Computed values

We ran rev-vdW-DF2 on CoMnS₂ [P4̄m2, no. 115] and found that its formation energy is -0.65 eV per atom.
We ran HSE06 hybrid DFT on Mo₈CP₃ [P422, no. 89] and found that its volume is 13.3 Å³ per atom.
We ran PET-OMat-S (machine-learned potential) on chalcopyrite silver aluminium diselenide and found that its bulk modulus is 52 GPa.
We ran HSE06 hybrid DFT on Hg_Ag in Ag₂RbPS₂Se₂ [C2, no. 5] (substituted fraction x = 1/8) (remark: doubtful: it includes the strain energy of another functional's geometry) and found that its substitution energy is 1.11 eV.
We ran HSE06 hybrid DFT on neutral V_N (site 7 of 7) in InSc₅YN₇ [Cm, no. 8] (pure-element reservoirs, 28-atom supercell) (remark: doubtful: it includes the strain energy of another functional's geometry) and found that its formation energy is 4.09 eV.
When As_Te (5-fold site) in RbCsTe₃ [Cc, no. 9] (substituted fraction x = 1/18) is calculated with HSE06 hybrid DFT (remark: doubtful: it includes the strain energy of another functional's geometry), the substitution energy is 0.61 eV.
When the (010) surface of K2SrCd2O4 [C2/m] (3.7 Å film) is calculated with DFT-LDA, the electron affinity is 2.04 eV.
When NaH3Si2O6 [Fdd2] is calculated with DFT (PBEsol), the mean electronic relative permittivity is 2.403 and the long-wavelength refractive index (mean over directions) is 1.550. Experiment gives NaH3Si2O6 (Fdd2) a refractive index of 1.494 (at 589 nm, least principal value).
We ran DFT (PBEsol) on Bi₂Rh₂Y(010) surface [Pmmn, no. 59] (film thickness 7.1 Å) and found that its surface energy is 0.94 J/m².
When a neutral Ga-on-S antisite (site 2 of 4) in Ga5Al3Se4S4 [P3m1] (48-atom cell) is calculated with HLE16, the net spin moment of the cell is 1.003 μB and the largest spin moment on one atom is 0.202 μB.
When an isolated sheet of Sn₂TeS₆ [P3̄1m, no. 162] (1 layer thick) is calculated with TM, the ionization potential is 6.09 eV.
When Ga₄CuY₅ [P4/mmm, no. 123] is calculated with r2SCAN meta-GGA, the density of states within about 0.2 eV of the Fermi level is 0.571 states/eV per atom.
We ran r²SCAN+rVV10 on Ta2RuCo3Ni2 [Cmmm] and found that its formation energy is -0.23 eV per atom.
We ran HSE06 hybrid DFT on Se substituting for S in Cd4HgSTe4 [R3m] (1 in 4) and found that its calculated widest gap near the Fermi level is 0.744 eV and its calculated gap between filled and empty levels is 0.744 eV.
When Ta4Mo4S2Se13I [Cm] is calculated with MS0, the density of states within about 0.4 eV of the Fermi level is 0.416 states/eV per atom.
When a (110) film of MgRuGa (about 14 Å thick, with Al for the outermost Ga) is calculated with HSE06 hybrid DFT, the work function is 4.26 eV.
When K₂TeBr₄I₂(001) surface [C2/m, no. 12] (film thickness 12.9 Å) is calculated with HISS, the calculated smallest direct gap is 2.938 eV.
We ran r2SCAN meta-GGA on Sr2Y2Cu2SeSTe4 [Amm2] and found that its median energy of the optical transitions is 4.591 eV and its energy of mixing from SrYCuSeTe2 and SrYCuSTe2 in the Cmcm structure is 0.553 meV/atom.
We ran HSE06 hybrid DFT on NiTi₃ [P4/mmm, no. 123] and found that its density of states within about 0.4 eV of the Fermi level is 0.833 states/eV per atom.
We ran DFT (PBEsol) on Co_Pd in PdCaSi [P2₁/c, no. 14] (substituted fraction x = 1/8) and found that its density of states within about 0.4 eV of the Fermi level is 0.406 states/eV per atom.
When VHf₂C₃(110) surface [I4/mmm, no. 139] (film thickness 9.0 Å) is calculated with optB88-vdW (remark: doubtful: it includes the strain energy of another functional's geometry), the surface energy is 1.58 J/m².
We ran TASK on Cr3FeB2 [Fmm2] (remark: doubtful) and found that its net magnetic moment is 0.18 μB per atom.
When CoGa2 [Fddd] is calculated with optPBE-vdW, the density of states within about 0.4 eV of the Fermi level is 0.637 states/eV per atom.
We ran r2SCAN meta-GGA on a neutral Zn vacancy (site 1 of 2) in Pd12Zn3Bi [P4/mmm] (32-atom cell, from the pure elements) and found that its formation energy is 2.44 eV.
When Hg_Al (site 1 of 2) in Al₂Ga₃BAs₆ [P3m1, no. 156] (substituted fraction x = 1/6) is calculated with mBEEF (remark: doubtful: it includes the strain energy of another functional's geometry), the substitution energy is 2.26 eV.
When neutral V_Ca in CuCaSb [P6₃/mmc, no. 194] (cell size N_atoms = 24) is calculated with r2SCAN meta-GGA, the density of states within about 0.4 eV of the Fermi level is 0.329 states/eV per atom.
When O_B in Ir₄YB₄ [P4₂/n, no. 86] (substituted fraction x = 1/16) is calculated with DFT (PBEsol), the substitution energy is -0.62 eV.
When the (100) surface of Ag2GaBS4 [I-4] (11.0 Å film) is calculated with r²SCAN+rVV10, the surface energy is 0.89 J/m².
We ran AM05 on neutral Pd_Ni in a sheet of NiPdTaTe₃ (cell size N_atoms = 36) (remark: doubtful) and found that its density of states within about 0.4 eV of the Fermi level is 0.454 states/eV per atom.
We ran DFT (PBEsol) on Ti6SnPb [F4132] and found that its density of states within about 0.4 eV of the Fermi level is 1.406 states/eV per atom.
We ran rSCAN on Pt_Ni (next to 1 Ge, 3 Si and 4 Ti) in ordered TiNiGe₀.₅Si₀.₅ [R3m, no. 160] (substituted fraction x = 1/8) and found that its calculated widest gap near the Fermi level is 0.587 eV and its calculated gap between filled and empty levels is 0.587 eV.
When the (10-10) surface of Y2Ir3Ga [P63/mmc] (14.2 Å film) is calculated with r2SCAN meta-GGA, the work function is 3.48 eV.